Computed values

Compound	Space group	System	lab value	Functional	Remark	Result
cubic CdHF	F-43m	-	-	GGA-PBEsol	-	lowest zone-centre optic mode frequency (negative when imaginary) 225.7 1/cm; average high-frequency dielectric constant 5.293; directionally averaged long-wavelength refractive index 2.301; birefringence n∥ − n⊥ relative to the optic axis 0.000
SnSSe	-	2D sheet, in the unit cell of WSSe	-	GGA-PBEsol	-	density of states N(E) averaged over approximately EF ± 0.2 eV 0.611 states/eV per atom
A15 GaNb3	-	-	-	TPSS	-	density of states N(E) averaged over approximately EF ± 0.2 eV 1.528 states/eV per atom
trigonal Be2MgN2	P-3m1	-	-	r2SCAN+D4	-	low-frequency dielectric constant 11.4
monoclinic TaInS2Se2	Pm	-	-	PBE0	-	theoretical smallest valence-to-conduction band gap at the same k-point 1.442 eV
tetragonal Al4Ga4Ni4Y	I4/mmm	-	-	GGA-PBE	-	maximum spin magnetic moment on a single atom 0.000 μ_B
Ta3Ti5Si8	Pmm2	-	-	r²SCAN	doubtful: it includes the strain energy of another functional's geometry	formation enthalpy -0.41 eV per atom
hexagonal Si3As4	P63/m	-	-	PET-OMat-S (machine-learned potential)	-	volume 25.5 Å³ per atom
tetragonal Ni3Pt4Pd	P4mm	-	-	EAM (force field)	-	volume 13.3 Å³ per atom
orthorhombic Gd5Ge2Si	Cmcm	-	-	PBE+U	-	cell parameter a 14.99 Å; length of lattice vector b 8.691 Å; c lattice constant 6.443 Å
orthorhombic FeCdSTe	Pmmm	-	-	GGA-PBE	-	net magnetization 0.00 μ_B/atom
Mn3Co3Ga2N2	Pmmm	-2% biaxial strain in the (100) plane	-	GGA-PBEsol	-	density of states N(E) averaged over approximately EF ± 0.2 eV 0.809 states/eV per atom; spin polarization P close to the Fermi level -0.34 %; maximum spin magnetic moment on a single atom 1.069 μ_B; energy relative to the unstrained structure 13.47 meV per atom; avg. in-plane stress (+ = tension) -11.41 GPa
tetragonal HgLa4CaSe8	I-4	-	-	HSE06	-	theoretical smallest valence-to-conduction band gap at the same k-point 1.178 eV
tetragonal FeCdF4	P4/mmm	-	-	LDA	-	maximum spin magnetic moment on a single atom 3.461 μ_B
TaV2MoO6	R3	-1% uniaxial strain along [0001]	-	GGA-PBEsol	-	density of states N(E) averaged over approximately EF ± 0.2 eV 0.439 states/eV per atom; spin polarization P close to the Fermi level 76.43 %; maximum spin magnetic moment on a single atom 1.488 μ_B
monoclinic W3NbSe6Te2	Pm	-0.8% strain applied along the [010] axis	-	PBE+D3(BJ)	-	maximum distance from Te to its first-shell neighbors 2.768 Å; mean strain normal to the load axis 0.125 %
tetragonal SnHfSi2O8	I-4m2	-	-	GGA-PBEsol	-	volume 10.7 Å³ per atom
Ta2O5	Cmmm	+3% biaxial strain in the (001) plane, other dimensions held	unstrained Ta2O5 (phase not stated): band gap 3.9 eV	HSE06@PBE	-	theoretical Eg 3.87 eV
rutile TiO2	-	-	band gap 3.05 eV (rutile)	HSE06	-	theoretical Eg 3.26 eV
hexagonal MoW2N3	P-6m2	+2% (0001) biaxial strain	-	PET-MAD-S 1.6 (machine-learned potential)	-	lowest zone-centre optic mode frequency (negative when imaginary) 58.36 1/cm
rhombohedral ScLaB2O6	R-3	-	-	MACE-MPA-0 (machine-learned potential)	-	isotropic shear modulus μ (Hill approximation) 46.83 GPa; Young's modulus (Voigt–Reuss–Hill average) 125.2 GPa; elastic constant C11 235.2 GPa; elastic constant C12 103.1 GPa; elastic constant C13 87.66 GPa; elastic constant C33 154.4 GPa
hexagonal MoWTaAs3	P-6m2	-	-	PET-OMAD-S (machine-learned potential)	-	volume 16.2 Å³ per atom
orthorhombic ZnGeVO4	Pnma	-	-	PBE+U	-	cell parameter a 10.78 Å; length of lattice vector b 6.212 Å; c lattice constant 5.019 Å
rhombohedral ordered VS1.75Se0.25	R3m	-	-	PET-OMat-S (machine-learned potential)	-	formation enthalpy -0.78 eV per atom